DFT results

[r2SCAN] Al₅N₂AsSb₂ [Cm, #8] (remark: without LO-TO splitting): highest optical phonon frequency at Γ = 668 1/cm
[r2SCAN] CaScCu₂Pb₂ [P3̄m1, #164], (0001) in-plane biaxial strain of +0.5% (remark: without LO-TO splitting): highest optical phonon frequency at Γ = 204 1/cm
[r2SCAN] Al₇P₃As₄ [R3m, #160] (remark: without LO-TO splitting): highest optical phonon frequency at Γ = 462 1/cm
[r2SCAN] zinc blende gallium(III) nitride, +0.75% [111] uniaxial strain (remark: without LO-TO splitting): highest optical phonon frequency at Γ = 547 1/cm [experimental value: unstrained GaN (F-43m): highest zone-centre phonon 552 cm⁻¹]
[HSE06] Nb₂PtCu [I4/mmm, #139] (remark: without LO-TO splitting): highest optical phonon frequency at Γ = 250 1/cm
[MACE-MPA-0 (machine-learned potential)] InAu₂Sb [Pm, #6], -0.75% [010] uniaxial strain (remark: without LO-TO splitting): highest optical phonon frequency at Γ = 125 1/cm
[PBEsol] YNb₂B₆ [P6/mmm, #191] (remark: without LO-TO splitting): highest optical phonon frequency at Γ = 847 1/cm
[PBEsol] SrCaAl2Si2O8F2 [C2], -0.75% biaxial strain in the (010) plane (remark: without LO-TO splitting): highest optical phonon frequency at Γ = 946 1/cm